Computed values

ZnSe (space group R3m), +0.5% biaxial strain in the (0001) plane
functional: HSE06
average volume per atom: 23.3 A^3/atom
measured: unstrained ZnSe (F-43m): volume 22.76 Å³/atom (diffraction)

W2Mo3Ni (space group Pmmm)
functional: HSE06
wavenumber of the lowest-lying optical phonon at the Brillouin zone centre (negative if imaginary): -104.9 1/cm

C4H10N2O4 (space group No. 19), at 8 GPa
functional: LDA
average volume per atom: 6.3 A^3/atom
measured: C4H10N2O4 (P212121) at ambient pressure: volume 8.11 Å³/atom (diffraction)

Ba4Mg3Zn (space group No. 123)
functional: PET-MAD-S 1.6 (machine-learned potential)
average volume per atom: 39.6 A^3/atom

cesium lead triiodide (space group No. 63)
functional: PET-OMAD-S (machine-learned potential)
average volume per atom: 44.0 A^3/atom
measured: CsPbI3 (Pnma): volume 44.39 Å³/atom (293 K, diffraction)

CrB-type scandium monosilicide, at 8 GPa
functional: r2SCAN
cell length a: 3.905 Å
unit cell dimension b: 9.698 Å
c: 3.587 Å
density: 3.571 g/cm³
average distance from each atom to its closest neighbor: 2.546 Å
minimum first-shell distance around Sc: 2.709 Å
measured: ScSi (Cmcm): a = 3.988, b = 9.882, c = 3.659 Å (powder, experimental cell quoted from ICSD 42946, on the paper's own axes); ScSi (CrB type, Cmcm) at ambient pressure: density 3.36 g/cm³

ZrTi2PtSi4 (space group No. 6), biaxially strained by +0.8% in the (001) plane
functional: r2SCAN
computed band gap: 0.00 eV

BaLa4Y4 (space group I4/mmm)
functional: r2SCAN
ΔHf: 0.10 eV per atom